Calculated properties

cubic CsRbAuCl (space group F-43m) was studied in HSE06, where its volume equals 37.4 Å³/atom. orthorhombic InGa3As2Sb2 (space group Amm2) (at 4 GPa) was studied in B3LYP+SOC, where its volume equals 26.8 Å³/atom. tetragonal LiAlS2 (space group I-42d) was studied in AM05, where its volume equals 19.9 Å³/atom. Experimentally, InTaO4 (P2/c) has a volume of 11.98 Å³/atom (diffraction). orthorhombic InTaO4 (space group Cmmm) was studied in SG4, where its volume equals 12.4 Å³/atom. Within PBEsol, monoclinic Nb6C2ON3 (space group Cm) (-1.2% biaxial strain in the (001) plane) is found to have a volume of 11.3 Å³/atom. When unstrained BaAg2SnS4 (I222) is measured, the volume is 24.78 Å³/atom (diffraction). orthorhombic BaAg2SnS4 (space group I222) (-1.2% uniaxial strain along [010]) was studied in MACE-MPA-0 (machine-learned potential), where its volume equals 25.9 Å³/atom. orthorhombic Ag2GeSSe2 (space group Imm2) was studied in PET-MAD-S 1.6 (machine-learned potential), where its volume equals 24.3 Å³/atom. rhombohedral InNiF6 (space group R-3) (+3% uniaxial strain along [0001]) was studied in PBEsol (remark: doubtful), where its volume equals 12.5 Å³/atom.